{"compound": "Ag5S6Sr3", "space_group": "#157", "method": "r²SCAN", "calculated band gap E_g [eV]": 0.00}
{"compound": "beta′-gadolinium molybdate", "system": "interstitial Cu (Cu_i)", "method": "r²SCAN", "E_bind (single Cu interstitial) [eV]": -2.15, "partial atomic volume of a single added Cu atom [Å^3]": -9.5, "Cu-induced change in net cell magnetic moment (one atom added) [μ_B]": 1}
{"compound": "yttrium molybdate", "space_group": "#15", "method": "r²SCAN", "volume [A^3/atom]": 13.4, "measured": "Y2Mo3O12 (P-421m): volume 16.54 Å³/atom (293 K, diffraction)"}
{"compound": "AlIrSr2", "space_group": "#160", "method": "r²SCAN+rVV10", "formation energy per atom [eV atom⁻¹]": -0.45}
{"compound": "molybdenum monoarsenide", "space_group": "#187", "system": "(10-11)-oriented surface, slab: large", "method": "RPBE", "ΔE_H (RPBE) [eV]": -0.36, "ΔE_N (RPBE) [eV]": -0.17, "DFT-RPBE ΔΔE_ads(H − N) [eV]": -0.19}
{"compound": "As4Cd2GeSi", "space_group": "#82", "method": "r²SCAN+rVV10", "mass density [g/cc]": 5.34, "signed distance to the hull of all other phases (positive above) [meV/atom]": 0, "crystal binding energy relative to isolated atoms [eV atom⁻¹]": 3.13}
{"compound": "In3La3Pt2Ru", "space_group": "#62", "system": "(230)-oriented surface", "method": "r²SCAN", "remark": "on (230), C next to La, H to La and Ru", "energy of dissociatively adsorbed CH4 with adjacent fragments, using the r²SCAN functional [eV]": 0.22}
{"compound": "Mg20O40WZr9", "space_group": "#12", "method": "r²SCAN", "calculated band gap E_g [eV]": 0.67}
{"compound": "Os2Re3Sc2Zr", "space_group": "#166", "method": "r²SCAN", "formation energy per atom [eV atom⁻¹]": -0.35}
{"compound": "Au11Mg6ReSc6Sn12", "space_group": "#6", "method": "r²SCAN", "K_0 [GPa]": 88}
{"compound": "GaIr4Sc5", "space_group": "#65", "system": "(061)-oriented surface", "method": "r²SCAN", "WF [eV]": 3.72}
{"compound": "MgAg6In", "space_group": "P4/mmm", "method": "r²SCAN", "volume [A^3/atom]": 17.9}
{"compound": "B5C6N5", "space_group": "#8", "method": "r²SCAN+rVV10", "calculated band gap E_g [eV]": 1.06}
{"compound": "BaGa4La3", "space_group": "#59", "method": "r²SCAN+rVV10, harmonic", "lowest zone-centre optical mode frequency calculated with r2SCAN (negative if imaginary) [cm⁻¹]": 13, "highest q = 0 phonon frequency from the analytic part of the r2SCAN dynamical matrix [cm⁻¹]": 193, "DFT (r2SCAN) frequency of the lowest-lying period-doubling lattice mode (imaginary taken as negative) [cm⁻¹]": 7, "largest imaginary phonon frequency (r2SCAN, given as negative, 0 if none) [cm⁻¹]": 0, "maximum phonon frequency (r2SCAN) [cm⁻¹]": 193, "r2SCAN phonon frequency averaged over all modes [cm⁻¹]": 101}
{"compound": "Os4Ti5", "space_group": "#148", "method": "r²SCAN", "K_0 [GPa]": 241}
{"compound": "Mg2Se8Ti3", "space_group": "#198", "method": "r²SCAN+rVV10", "calculated band gap E_g [eV]": 0.67}
{"compound": "Cu3La3P4", "space_group": "#166", "method": "r²SCAN", "formation energy per atom [eV atom⁻¹]": -1.11}
{"compound": "RbS4V16", "space_group": "#65", "method": "r²SCAN", "modulus of rigidity [GPa]": 37, "E [GPa]": 96}
{"compound": "KLiMgTe2", "space_group": "P21/c", "method": "r²SCAN", "calculated minimum direct band gap [eV]": 3.16}
{"compound": "Cs2BeTiS4", "space_group": "Fddd", "method": "r²SCAN", "net magnetic moment μ [μB/atom]": 0.00}
{"compound": "CaGd5N8Sm2", "space_group": "#139", "method": "r²SCAN", "remark": "4f moments left out", "maximum magnetic moment on an individual atom [μ_B]": 6.92, "saturation magnetization [T]": 1.59, "absolute value of the spin polarization at E_F [%]": 99, "ferromagnetic stabilization energy relative to the lowest competing magnetic order [meV per magnetic atom]": 23}
{"compound": "CuHf3S6", "space_group": "#157", "method": "r²SCAN", "mass density [g/cc]": 6.34, "signed distance to the hull of all other phases (positive above) [meV/atom]": 61, "crystal binding energy relative to isolated atoms [eV atom⁻¹]": 5.63, "DOS at E_F [per eV per atom]": 0.35}
{"compound": "NaSr15Ir8Ta8O48", "space_group": "P1", "system": "neutral O vacancy", "method": "r²SCAN", "change in net magnetic moment per vacancy [μ_B]": 0.00}
{"compound": "Li2MgS4Si", "space_group": "#31", "method": "r²SCAN", "modulus of rigidity [GPa]": 19, "E [GPa]": 51}